First-principles data

[r²SCAN] rock-salt CdS (Fm-3m), (110) surface, 5.7 Å film (remark: doubtful: it includes the strain energy of another functional's geometry): E_surf = 0.86 J m-2
[PBE] SnPbMg2Li4 (R-3m), point defect V_Sn⁰, relative to the pure elements, supercell of 32 atoms (remark: doubtful): ΔEf = 1.98 eV
[SevenNet-l3i5 (machine-learned potential)] Mg2Ag3LiC4O12 (P1): E_f = -1.48 eV/atom
[r²SCAN] Ga3Zr (I4/mmm), point defect Al_Ga (site 2 of 2), x_Al = 16.7%: cell parameter a = 3.901 angstrom, unit-cell edge length c = 9.009 angstrom, avg. dopant–NN distance (12 neighbors) = 2.903 angstrom, per-atom volume change ΔV/V0 = -0.271 %
[CHGNet 0.3.0 (machine-learned potential)] zinc blende ZnTe(1 1 0) slab, 8.7 Å thick film: E_surf = 0.09 J m-2; vs experiment: surface energy 0.56 J/m² ((110) face, fracture energy, fracture experiments)
[PBEsol] Sc5AlN6 (C2/m), (100) surface, 6.6 Å film: conduction band minimum below the vacuum level = 2.94 eV
[r2SCAN+D3(BJ)] BiSrS2F (P4/nmm), ultrathin sheet, number of layers: 2: VBM depth below vacuum = 5.28 eV
[PBEsol] GaAl2InSc4N8 (P2/m): compression modulus = 212 GPa
[revPBE] PtFe3, (111) slab, ~11 Å thick, outermost Fe replaced by Mn: calculated band gap = 0.00 eV
[PET-OMat-S (machine-learned potential)] fluorite-type Ga2Au(1 1 1) slab, 14.3 Å thick film: E_surf = 0.51 J m-2
[RPBE] zinc blende mercury selenide(1 1 0) slab (F-43m), 4.4 Å thick film: VBM depth below vacuum = 5.22 eV; vs experiment: HgSe (F-43m): ionisation energy 5.8 eV (photoelectric threshold)
[PBEsol] β-PtAl(1 1 0) slab, 8.7 Å thick film: electronic DOS in a window of about ±0.2 eV centered on the Fermi energy = 0.393 states/eV per atom
[MACE-MPA-0 (machine-learned potential)] ScLi(1 0 0) slab (P4/nmm), 6.4 Å thick film: E_surf = 0.79 J m-2
[LDA] SnGe4STe4 (Cm): calculated largest spacing between adjacent energy levels near the Fermi level = 0.566 eV, calculated energy gap between occupied and unoccupied states = 0.566 eV
[r²SCAN] Cs3RbAu4 (Im-3m): cell volume per atom = 38.1 Å3/atom
[PBE] NbTi2N3(0 0 1) slab (I4/mmm), 12.9 Å thick film: electronic DOS in a window of about ±0.2 eV centered on the Fermi energy = 0.487 states/eV per atom
[RPBE] zinc blende gallium bismuthide(1 1 0) slab, 11.2 Å thick film (remark: doubtful): electronic DOS in a window of about ±0.2 eV centered on the Fermi energy = 0.045 states/eV per atom
[PBEsol] titanium dioxide (P3221): cell volume per atom = 19.7 Å3/atom; vs experiment: TiO2 (P42/mnm): volume 10.39 Å³/atom (diffraction)
[PBEsol+D3] BiSb3Te6 (Pm) (remark: doubtful: it includes the strain energy of another functional's geometry): E_f = -0.16 eV/atom
[r²SCAN] Nb2YLaO8 (C2), point defect Y_i⁰, supercell of 24 atoms (remark: doubtful): net spin magnetic moment per cell = 0.001 μ_B, highest spin moment of any atom = 0.001 μ_B
[vdW-DF-C09] MoWSe2Te2 (P-6m2), point defect Bi_Te, +1.2% equibiaxial strain parallel to (0001), Bi doping level 25%: calculated energy gap between occupied and unoccupied states = 0.000 eV
[PBEsol] rock salt sodium bromide(1 1 0) slab (Fm-3m), 6.3 Å thick film: E_surf = 0.31 J m-2; vs experiment: NaBr (Fm-3m): surface energy 0.178 J/m² ((001) face, extrapolated to 0 K, cleavage or contact angle)
[PBEsol] Be2GaTi3 (P-3m1), (10-10) surface, 3.7 Å film: electron work function = 3.68 eV
[r2SCAN+rVV10] Al2In3As5(11-20) slab (R3m), 6.3 Å thick film: conduction band minimum below the vacuum level = 4.64 eV